PBEsol, at 300 K with vibrations predicts that Nb4SnB2S in P-6m2 has a volume at 300 K with vibrations by PBEsol of 15.06 Å³ per atom. PBEsol, at 300 K with vibrations predicts that BaAu4Cd2 in Pnnm has a volume at 300 K with vibrations by PBEsol of 22.30 Å³ per atom. PBEsol, at 300 K with vibrations predicts that LaAl2Si2 in P-3m1 has a volume at 300 K with vibrations by PBEsol of 21.49 Å³ per atom. PBEsol, at 300 K with vibrations predicts that CsCl-type TbMg has a volume at 300 K with vibrations by PBEsol of 26.68 Å³ per atom. In the lab, it shows a volume of 27.35 Å³/atom (diffraction). PBEsol, at 300 K with vibrations gives YbAg2Si2 in I4/mmm a volume at 300 K with vibrations by PBEsol of 18.23 Å³ per atom. PBEsol, at 300 K with vibrations gives U2NiGa6 in Fm-3m a volume at 300 K with vibrations by PBEsol of 17.47 Å³ per atom. PBEsol, at 300 K with vibrations predicts that Y4PtGa12 in Im-3m has a volume at 300 K with vibrations by PBEsol of 18.38 Å³ per atom. PBEsol, at 300 K with vibrations predicts that Y2AlGe2 in P4/mbm has a volume at 300 K with vibrations by PBEsol of 20.83 Å³ per atom. PBEsol, at 300 K with vibrations predicts that Zr2NbC3 in P-3m1 has a volume at 300 K with vibrations by PBEsol of 12.20 Å³ per atom. PBEsol, at 300 K with vibrations gives Be2SiC2 in P42/nmc a volume at 300 K with vibrations by PBEsol of 8.29 Å³ per atom. PBEsol, at 300 K with vibrations gives skutterudite ThPt4Ge12 a volume at 300 K with vibrations by PBEsol of 18.82 Å³ per atom. PBEsol, at 300 K with vibrations predicts that AlB2-type TaB2 in P6/mmm has a volume at 300 K with vibrations by PBEsol of 9.13 Å³ per atom. Experimentally, it has a volume of 8.93 Å³/atom (diffraction). PBEsol, at 300 K with vibrations predicts that Li4ZnP2 in R3m has a volume at 300 K with vibrations by PBEsol of 14.25 Å³ per atom. PBEsol, at 300 K with vibrations gives PrMgAu2 in P63/mmc a volume at 300 K with vibrations by PBEsol of 22.36 Å³ per atom. PBEsol, at 300 K with vibrations predicts that Zr5Sb4 in P63/mcm has a volume at 300 K with vibrations by PBEsol of 21.74 Å³ per atom. PBEsol, at 300 K with vibrations predicts that Y2RhB6 in Pmma has a volume at 300 K with vibrations by PBEsol of 10.66 Å³ per atom.